Mn3IrSi (P213): theory against experiment

Lattice constant a
- calculated, PBEsol: 6.253 Å
- lab: 6.497 Å (X-ray powder diffraction)
- lab: 6.491 Å (5 K, neutron powder diffraction)

Debye temperature
- calculated, r2SCAN: 406 K
- lab: 450 K (polycrystal, calorimetric, low-temperature heat capacity)